First-principles data

Task: estimate the PBEsol result for TiWGe [#160].
Answer: formation energy per atom 0.09 eV per atom

Q: What does LDA give for GaAl2N3 [#119]?
A: The formation energy per atom is -1.45 eV per atom.

Q: What does r2SCAN give for NaAlSi [#129]?
A: The formation energy per atom is -0.15 eV per atom.

Q: What does PBEsol give for MgPdBi [F-43m]?
A: The formation energy per atom is -0.49 eV per atom.

Q: What does PBEsol give for TiGa3 [#123]?
A: The formation energy per atom is -0.19 eV per atom.

Task: estimate the PW91 result for WMoGe [#160].
Answer: formation energy per atom 0.29 eV per atom

Task: estimate the TPSS result for Ba2MgWSe6 [Fm-3m] (remark: doubtful: it includes the strain energy of another functional's geometry).
Answer: formation energy per atom -1.11 eV per atom

Task: estimate the PBE result for wurtzite ZnSe [P63mc].
Answer: formation energy per atom -0.70 eV per atom
As measured, ZnSe (F-43m) has a formation enthalpy of -164 kJ/mol (experimental value from handbooks).